DFT results

Compound & Space group & Case & experiment & Theory & Result \\
\hline
Ta₂SiC & No. 194 & - & - & hybrid DFT (HSE06) & theoretical energy band gap 0.00 eV \\
InAl2As2Sb & P3m1 & - & - & hybrid DFT (HSE06) & theoretical Eg (direct) 0.974 eV \\
Ti6Ga2P & P-62m & - & - & DFT (r2SCAN) & V/N 15.9 Å3/atom \\
Cd₃Hg₃Se₂Te₄ & No. 8 & +1.2% uniaxial strain along [010] & - & PET-MAD-S 1.6 (machine-learned potential) & lowest Γ-point phonon frequency excluding acoustic modes (imaginary reported as negative) 21.52 1/cm \\
NbAs & I41md & - & volume 17.39 Å³/atom (diffraction) & r²SCAN+rVV10 & V/N 17.6 Å3/atom \\
Heusler NbCo₂Al & No. 225 & - & saturation moment per atom 0.338 μB (L2_1) & WC & net magnetic moment μ 0.50 μB/atom \\
ordered Hf₀.₇₅Zr₀.₂₅O₂ & No. 12 & - & - & hybrid DFT (HSE06) & theoretical Eg (direct) 5.392 eV \\
TaV₂CN₂ & No. 8 & on the lattice of TaNb2CN2 & - & DFT (LDA) & DOS near EF (about ±0.2 eV) 0.754 states/eV per atom \\